First-principles data

PBE+D3 predicts that wurtzite InN (space group P63mc) (+2% biaxial strain in the (0001) plane) (remark: without LO-TO splitting) has a highest Γ-point phonon frequency of 525 cm^-1. Experimentally, InN (F-43m) has a highest zone-centre phonon of 457 cm⁻¹ (film, Raman scattering).